Simulation summary

With DD-r2SCANH, we obtain for ZrO2 (P42/nmc) a theoretical bandgap of 6.22 eV. In experiments on it, the band gap is 5.8 eV (tetragonal).

Calculations on YRhH<sub>6</sub> (R-3m) with HSE12s yield a theoretical bandgap of 1.96 eV.

Calculations on In<sub>2</sub>AlBN<sub>4</sub> (I-4) (under uniaxial strain of +2% in the [110] direction) with hybrid DFT (HSE06) yield a theoretical bandgap of 2.47 eV.

With DFT (r2SCAN), we obtain for MgLaCu<sub>2</sub>Zn<sub>2</sub> (P-3m1) a theoretical bandgap of 0.00 eV.

Calculations on ScAlN<sub>2</sub> (P4/mmm) (at 4 GPa) with DD-PBE0 yield a theoretical bandgap of 1.34 eV.

With DFT-PBEsol, we obtain for Sc<sub>3</sub>AlN<sub>4</sub> (Pm-3m) (under uniaxial strain of -0.75% in the [001] direction) a theoretical bandgap of 0.24 eV.

With DFT-PBEsol, we obtain for BaPt<sub>2</sub>Ga<sub>2</sub> (I4/mmm) (constrained to the BaAu<sub>2</sub>Ga<sub>2</sub> lattice) a theoretical bandgap of 0.00 eV.

With GFN1-xTB (tight binding), we obtain for Mo<sub>2</sub>S<sub>3</sub>Se (P3m1) (remark: doubtful: it relaxed to a cell whose proportions differ from the given one's by over 8%) a theoretical bandgap of 0.75 eV. In the lab, Mo2S3Se (alloy, P63/mmc) shows an optical gap of 1.79 eV (1 layer, photoluminescence).